Simulation summary

We ran GGA-PBEsol on PZT 50/50 (space group P4mm, tetragonal) (biaxial ε_∥ = -1%, (001) plane) and found that its mean atomic volume is 13 Å^3/atom.
We ran GGA-PBE on Hf2ZrNb2N5 (space group I4mm, tetragonal) and found that its DOS near E_F (about ±0.2 eV) is 0.353 states/eV per atom.
When CdIn2Se2Te2 (space group C2) (+1.5% uniaxial strain along [100]) is calculated with PBEsol+D3(BJ), the mean atomic volume is 30 Å^3/atom.
When SrSc2HfO6 (space group Imm2, orthorhombic) (P = 8 GPa) is calculated with GGA-PBEsol, the mean atomic volume is 12 Å^3/atom.
We ran GGA-PBEsol on YScGaN3 (space group Imm2, orthorhombic) and found that its m_e* is 0.34 m0.
We ran PBEsol+D3(BJ) on Ge3Si3N8 (space group Pm) (+1% uniaxial strain along [001]) and found that its m_e* is 0.37 m0.
When ZrSn2N4 (space group Pm) is calculated with GGA-PBE, the computed min. direct gap is 0.732 eV.
When alpha-tantalum hemicarbide is calculated with GGA-PBE, the mean atomic volume is 14 Å^3/atom. Experiment gives it a volume of 13.77 Å³/atom (293 K, diffraction).
When ZrAs (space group F-43m) is calculated with WC, the mean atomic volume is 27 Å^3/atom. In the lab, ZrAs (P63/mmc) shows a volume of 20.16 Å³/atom (diffraction).
We ran HSE06@PBE on CuAu-ordered silver indium sulfide and found that its computed electronic band gap is 1.2 eV. Experimentally, AgInS2 (chalcopyrite, I-42d) has a band gap of 1.9 eV.
We ran PW91 on HgCd3S3Se (space group P3m1, trigonal) and found that its computed electronic band gap is 0.3 eV.
When a 2D form of SnGeSeTe (uniaxially strained by +1% along a shortest lattice vector) is calculated with LDA (remark: doubtful), the electron affinity is 4.3 eV.